Computed values

[MS0] germanium diiodide (GeI2) (space group P6_3mc), 2D form, N = 4 layers: theoretical VBM–CBM gap = 2.25 eV; vs measured: bulk GeI2 (P-3m1): band gap = 2.59 eV (optical measurement)
[HSE06 hybrid DFT] V3Ru3Ga2 (space group R3m): theoretical VBM–CBM gap = 0.00 eV
[r2SCAN meta-GGA] Zr4NbGa3 (space group I4/mcm), (101) surface, 11.7 Å film: near-Fermi-level density of states (DOS, window half-width ≈ 0.2 eV) = 0.998 states/eV per atom
[r2SCAN50] NiTeO2 (space group P1), neutral Vac_O center (site 7 of 8), cell size N_atoms = 32: theoretical width of the largest electronic gap close to EF = 3.667 eV, theoretical energy of the lowest unoccupied state relative to the highest occupied state = 3.667 eV, total magnetic moment per cell = 0.000 Bohr magnetons, highest spin moment of any atom = 1.767 Bohr magnetons
[DFT-LDA] potassium tetrafluoromanganate(III) (KMnF4) (space group P2_1/c): highest spin moment of any atom = 3.600 Bohr magnetons; vs measured: ordered moment = 3.06 μB (for Mn, low temperature, neutron diffraction)
[PBEsol+D3(BJ)] La2OSe2 (space group Cmc2_1) (remark: doubtful: it includes the strain energy of another functional's geometry): formation energy = -2.62 eV per atom
[HISS] rutile titanium dioxide: theoretical width of the largest electronic gap close to EF = 4.195 eV, theoretical energy of the lowest unoccupied state relative to the highest occupied state = 4.195 eV; vs measured: band gap = 3.0 eV (rutile, bulk)
[HSE06 hybrid DFT] Y8ZnAl2 (space group C2/m) (remark: doubtful: it includes the strain energy of another functional's geometry): formation energy = -0.24 eV per atom